Calculated properties

Li₂NbO₆Ta [C2] by r2SCAN+rVV10 -> mean electron mass 1.45 electron masses
KNbO₃ [Pm3̄m] by DFT (PBEsol) -> energy of formation -2.6 eV per atom [lab value: KNbO3 (orthorhombic perovskite, Amm2): formation enthalpy -1336 kJ/mol, or -2.769 eV/atom (powder, 298 K, oxide melt solution calorimetry with thermochemical cycle)]
Mo₄S₇Se [P3m1], -4.5% biaxial strain in the (0001) plane, other dimensions held by GFN1-xTB (tight binding) (remark: doubtful: it relaxed to a cell whose proportions differ from the given one's by over 8%) -> energy relative to the unstrained cell 46.31 meV/atom, mean in-plane stress, positive in tension -9.924 GPa
LiPt₂Zn [P4/mmm] by PET-OMAD-S (machine-learned potential) -> volume 13 Å³ per atom
paraelectric LiO₃Ta, +1.5% biaxial strain in the (0001) plane by PET-OMat-S+D3(BJ) (machine-learned potential) -> energy relative to the unstrained cell 4.071 meV/atom, mean in-plane stress, positive in tension 3.966 GPa
Bi₂S₃, 2D sheet, +1% biaxial strain in its plane by r2SCAN meta-GGA -> electron affinity 5.4 eV
Ge₂SbScSe₅ [P3m1], -0.75% biaxial strain in the (0001) plane by DFT-LDA -> mean electron mass 0.58 electron masses
Ge₃Si₅Sn₂ [R3m], -1.2% uniaxial strain along [0001] by DFT (PBEsol) -> density of states within about 0.2 eV of the Fermi level 0.056 states/eV per atom, energy relative to the unstrained cell 1.584 meV/atom, uniaxial stress, positive in tension -1.680 GPa
AlCsO₂ [Fd3̄m] by DFT (PBEsol) -> energy of formation -2.6 eV per atom
Cd₄La [I4/mmm], +3.6% shear strain between [100] and [001] by DFT-LDA -> calculated band gap 0.0 eV
BaH2 [Pnma], -2.4% uniaxial strain along [100] by DFT (PBEsol) -> longest distance from Ba to its first shell of neighbours 2.931 Å, mean transverse strain 0.539 %
CoIrO₆Sb₂ [P4mm] by BLYP (remark: doubtful: it includes the strain energy of another functional's geometry) -> energy of formation -0.7 eV per atom